Computed values

DFT-PBEsol run on RhNaRb2Br6 in P-3m1, #164, neutral missing Rb atom, simulation box of 30 atoms finished: computed largest energy gap near the Fermi level = 1.451 eV, computed energy of the lowest unoccupied state relative to the highest occupied state = 0.000 eV
DD-RSH-CAM run on Bi2O2Se in I4/mmm, Ru substituting for Bi, 10% Ru (remark: doubtful) finished: computed largest energy gap near the Fermi level = 1.018 eV
DFT-r2SCAN run on HgCu2SiS2Se2 in C2, #5, neutral missing S atom, simulation box of 32 atoms finished: computed largest energy gap near the Fermi level = 0.532 eV, computed energy of the lowest unoccupied state relative to the highest occupied state = 0.532 eV
HISS run on TiSn2O4 in P42/mbc, #135, Fe incorporated on the Sn sublattice, 1/8 substitution finished: computed largest energy gap near the Fermi level = 2.265 eV, computed energy of the lowest unoccupied state relative to the highest occupied state = 2.265 eV, total magnetization of the cell = 4 Bohr magnetons, highest spin moment of any atom = 3.413 Bohr magnetons; vs measured: undoped TiSn2O4 (P42/mbc): band gap 1.5 eV (powder, surface photovoltage spectroscopy)
DFT-HSE06 run on Mg2C3 in Pnnm, Mo substituting for Mg, 1 in 16 (remark: doubtful: the cell isn't fully relaxed) finished: computed largest energy gap near the Fermi level = 1.190 eV, computed energy of the lowest unoccupied state relative to the highest occupied state = 1.190 eV
vdW-DF3-opt1 run on CuBSSe in Cc, #9 finished: computed largest energy gap near the Fermi level = 1.369 eV, computed energy of the lowest unoccupied state relative to the highest occupied state = 1.369 eV
evGW0@r2SCAN run on chalcopyrite copper gallium selenide, Na incorporated on the Cu sublattice, 1/8 substitution finished: computed largest energy gap near the Fermi level = 0.843 eV, computed energy of the lowest unoccupied state relative to the highest occupied state = 0.843 eV; vs measured: CuGaSe2 (I-42d): band gap 1.66 eV (bulk sample grown by CVD)
DFT-HSE06 run on barium cadmium diphosphate (BaCdP2O7) in P-1, #2 finished: computed largest energy gap near the Fermi level = 5.651 eV, computed energy of the lowest unoccupied state relative to the highest occupied state = 5.651 eV
DFT-HSE06 run on Sn2Pb5S5Se2 in Cm, #8, Bi incorporated on the Pb sublattice (site 1 of 5), 1/15 substitution finished: computed largest energy gap near the Fermi level = 0.435 eV, computed energy of the lowest unoccupied state relative to the highest occupied state = 0.000 eV
r2SCAN+D4 run on PNF2 in Cmc21, #36 finished: computed largest energy gap near the Fermi level = 6.587 eV, computed energy of the lowest unoccupied state relative to the highest occupied state = 6.587 eV
DFT-HSE06 run on Pb2SSe in Pm, #6, N incorporated on the S sublattice (site 2 of 3), 1/6 substitution finished: computed largest energy gap near the Fermi level = 0.773 eV, computed energy of the lowest unoccupied state relative to the highest occupied state = 0.000 eV; vs measured: undoped PbS0.5Se0.5 (alloy, Fm-3m): band gap 0.33 eV (300 K)
LC-ωPBE run on PtAg3F7 in Cm, #8 finished: computed largest energy gap near the Fermi level = 8.350 eV, computed energy of the lowest unoccupied state relative to the highest occupied state = 8.350 eV
DFT-HSE06 run on RuLa2SrO6 in R-3, #148, neutral missing La atom, simulation box of 30 atoms finished: computed largest energy gap near the Fermi level = 2.321 eV, computed energy of the lowest unoccupied state relative to the highest occupied state = 2.321 eV, total magnetization of the cell = 9 Bohr magnetons, highest spin moment of any atom = 1.869 Bohr magnetons
revPBE0 run on Ta4CaO11 in P6322, #182 finished: computed largest energy gap near the Fermi level = 5.933 eV, computed energy of the lowest unoccupied state relative to the highest occupied state = 5.933 eV; vs measured: band gap 4.4 eV (powder)
r2SCAN+D3(BJ)-ATM run on ZnCdSSe in Pmm2, #25 finished: computed largest energy gap near the Fermi level = 1.558 eV, computed energy of the lowest unoccupied state relative to the highest occupied state = 1.558 eV; vs measured: Cd0.5Zn0.5S0.5Se0.5 (wurtzite, P63mc): band gap 2.43 eV (film, 300 K, optical transmission)
DFT-HSE06 run on HfSeHBr, neutral missing Hf atom in a sheet, simulation box of 36 atoms finished: computed largest energy gap near the Fermi level = 2.127 eV, computed energy of the lowest unoccupied state relative to the highest occupied state = 1.147 eV
optB86b-vdW run on HfSnO4 in Pmmm, neutral Sn vacancy (site 2 of 2), 24-atom cell finished: computed largest energy gap near the Fermi level = 2.323 eV, computed energy of the lowest unoccupied state relative to the highest occupied state = 0.000 eV
DFT-r2SCAN run on Zn5Hg2Se2Te5 in P1, #1, neutral Te on the Se site (next to 4 Zn), simulation box of 28 atoms finished: computed largest energy gap near the Fermi level = 0.809 eV, computed energy of the lowest unoccupied state relative to the highest occupied state = 0.809 eV
DD-RSH-CAM run on caesium calcium iodide (CsCaI3) in Cmcm, #63 finished: computed largest energy gap near the Fermi level = 5.702 eV, computed energy of the lowest unoccupied state relative to the highest occupied state = 5.702 eV
DFT-r2SCAN run on anosovite-type tritantalum pentanitride, Re incorporated on the Ta sublattice (site 2 of 2), 1/18 substitution finished: computed largest energy gap near the Fermi level = 0.773 eV, computed energy of the lowest unoccupied state relative to the highest occupied state = 0.372 eV
DFT-HSE06 run on Rb2SeF4Br2 in I4/mmm, #139, Cs incorporated on the Rb sublattice, 1/8 substitution finished: computed largest energy gap near the Fermi level = 2.823 eV, computed energy of the lowest unoccupied state relative to the highest occupied state = 2.823 eV
evGW@r2SCAN run on rock-salt GaN in Fm-3m finished: computed largest energy gap near the Fermi level = 2.014 eV, computed energy of the lowest unoccupied state relative to the highest occupied state = 2.014 eV; vs measured: GaN (2H, P63mc): band gap 3.39 eV (direct)
DFT-HSE06 run on SrRaBr4 in R-3m, #166 finished: computed largest energy gap near the Fermi level = 5.242 eV, computed energy of the lowest unoccupied state relative to the highest occupied state = 5.242 eV
DFT-HSE06 run on GaB2P2Sb in P3m1, #156 finished: computed largest energy gap near the Fermi level = 0.914 eV, computed energy of the lowest unoccupied state relative to the highest occupied state = 0.914 eV
DFT-r2SCAN run on andalusite (Al2SiO5), Ge incorporated on the Si sublattice, 1/4 substitution finished: computed largest energy gap near the Fermi level = 5.288 eV, computed energy of the lowest unoccupied state relative to the highest occupied state = 5.288 eV; vs measured: undoped Al2SiO5 (andalusite, Pnnm): band gap 9.2 eV (300 K, normal-incidence specular reflectance)
DFT-HSE06 run on HfSc2BaO6 in Pmc21, #26 finished: computed largest energy gap near the Fermi level = 5.239 eV, computed energy of the lowest unoccupied state relative to the highest occupied state = 5.239 eV
DFT-HSE06 run on CsScS2 in P63/mmc, In substituting for Sc, 1 in 8 finished: computed largest energy gap near the Fermi level = 2.377 eV, computed energy of the lowest unoccupied state relative to the highest occupied state = 2.377 eV
DFT-HSE06 run on CsCuBr3 in I4/mmm finished: computed largest energy gap near the Fermi level = 2.930 eV, computed energy of the lowest unoccupied state relative to the highest occupied state = 0.418 eV; vs measured: CsCuBr3 (orthorhombic, face-sharing octahedral dimers, C2221): band gap 1.8 eV (powder, 300 K, diffuse reflectance UV-Vis)
DFT-HSE06 run on Bi2WO6 in Aea2, Ti substituting for W, 1 in 4 finished: computed largest energy gap near the Fermi level = 2.405 eV, computed energy of the lowest unoccupied state relative to the highest occupied state = 2.405 eV
DFT-HSE06 run on CaTi2O4-type magnesium aluminum oxide, Te incorporated on the Mg sublattice, 1/6 substitution finished: computed largest energy gap near the Fermi level = 3.326 eV, computed energy of the lowest unoccupied state relative to the highest occupied state = 3.326 eV
DFT-r2SCAN run on strontium orthogermanate (Sr2GeO4) in P21/m, #11, neutral F interstitial defect, simulation box of 28 atoms finished: computed largest energy gap near the Fermi level = 3.371 eV, computed energy of the lowest unoccupied state relative to the highest occupied state = 1.093 eV
DFT-HSE06 run on ZrHfGe2O8 in Pm, #6, Sb incorporated on the Ge sublattice (site 2 of 2), 1/8 substitution finished: computed largest energy gap near the Fermi level = 3.193 eV, computed energy of the lowest unoccupied state relative to the highest occupied state = 0.000 eV